Calculated properties

Q: What does DFT-PBEsol give for Ti2V2Si3Ge [Pmm2] (uniaxial [001] strain of +3%)?
A: The atomic volume is 13.8 Å³/atom.

Experiment gives SiC (27-layer polytype, R3m) a volume of 10.34 Å³/atom (diffraction).
Q: What does DFT-PBEsol give for silicon carbide [P-6m2]?
A: The atomic volume is 10.6 Å³/atom.

In the lab, unstrained SrMgF4 (P21) shows a volume of 13.31 Å³/atom (298 K, diffraction).
Task: estimate the CHGNet 0.3.0 (machine-learned potential) result for strontium magnesium fluoride [Cmc2_1] (-1% (001) biaxial strain).
Answer: atomic volume 13.8 Å³/atom

Q: What does GFN1-xTB (tight binding) give for ordered Sn0.375Si0.125Ge0.5 [P-43m] (-2.4% (001) biaxial strain)?
A: The atomic volume is 26.1 Å³/atom.

Task: estimate the MACE-MPA-0 (machine-learned potential) result for SnGeSi2O8 [P3m1].
Answer: atomic volume 21.0 Å³/atom

Q: What does PET-OMat-S (machine-learned potential) give for HfRuPtSi2 [I-4m2]?
A: The atomic volume is 15.7 Å³/atom.

In experiments on NiAl (Pm-3m) at ambient pressure, the volume is 11.96 Å³/atom (diffraction).
Task: estimate the DFT-PBE result for beta-nickel monoaluminide (at 8 gigapascals).
Answer: atomic volume 11.6 Å³/atom

Task: estimate the DFT-PBE result for TaNiAl2 [I4/mmm].
Answer: atomic volume 14.8 Å³/atom

Q: What does DFT-PBEsol give for SrVSb2 [I4/mmm]?
A: The atomic volume is 26.0 Å³/atom.

In the lab, unstrained Ga4GeO8 (C2/m) shows a volume of 10.84 Å³/atom (diffraction).
Q: What does DFT-PBEsol give for α-Ga4GeO8 (+2% (010) biaxial strain)?
A: The atomic volume is 11.3 Å³/atom.

When NiGe (Pnma) is measured, the volume is 13.40 Å³/atom (diffraction).
Q: What does optB88-vdW give for nickel germanide [P6/mmm]?
A: The atomic volume is 14.8 Å³/atom.

Task: estimate the DFT-PBEsol result for Bi2GaInS6 [P-6m2] (uniaxial [0001] strain of -1.5%).
Answer: atomic volume 24.2 Å³/atom

Task: estimate the DFT (LDA) result for HfSiC2 [Pmm2].
Answer: atomic volume 12.0 Å³/atom

Task: estimate the DFT-PBE result for GaSc3O6 [R-3].
Answer: atomic volume 12.0 Å³/atom

Task: estimate the MACE-MPA-0 (machine-learned potential) result for AgNbS3 [R3] (R3 site ordering, fraction of unlike pairs = 50%).
Answer: atomic volume 21.0 Å³/atom

Task: estimate the CHGNet 0.3.0 (machine-learned potential) result for Mg4TiSnO8 [F-43m].
Answer: atomic volume 11.3 Å³/atom

Q: What does DFT-PBE give for rock-salt hafnium carbide [Fm-3m]?
A: The atomic volume is 12.6 Å³/atom.

Experimentally, MnSe (P63mc) has a volume of 24.70 Å³/atom (diffraction).
Q: What does SevenNet-0 (machine-learned potential) give for manganese selenide [Fm-3m]?
A: The atomic volume is 20.0 Å³/atom.

Q: What does DFT-PBE give for MnFe2CoNi2 [P2/m] (uniaxial [010] strain of +1.6%)?
A: The atomic volume is 11.7 Å³/atom.

Q: What does DFT-PBEsol give for Fe2Co3Pt3 [P4mm] (uniaxial [100] strain of +0.5%)?
A: The atomic volume is 12.5 Å³/atom.

Q: What does DFT-PBEsol give for Ge2SnSe2Te [Imm2]?
A: The atomic volume is 24.8 Å³/atom.

Experiment gives unstrained AgCrS2 (R3m) a volume of 18.11 Å³/atom (diffraction).
Q: What does SevenNet-0 (machine-learned potential) give for AgCrS2 [R3m] (+1.5% uniaxial strain along [1-100])?
A: The atomic volume is 18.7 Å³/atom.

Q: What does DFT-PBE give for Hf3SnO8 [P-4m2]?
A: The atomic volume is 11.4 Å³/atom.

Q: What does DFT-PBE give for Hf4ZrC2N3 [Imm2] (+1% biaxial strain in the (001) plane)?
A: The atomic volume is 12.4 Å³/atom.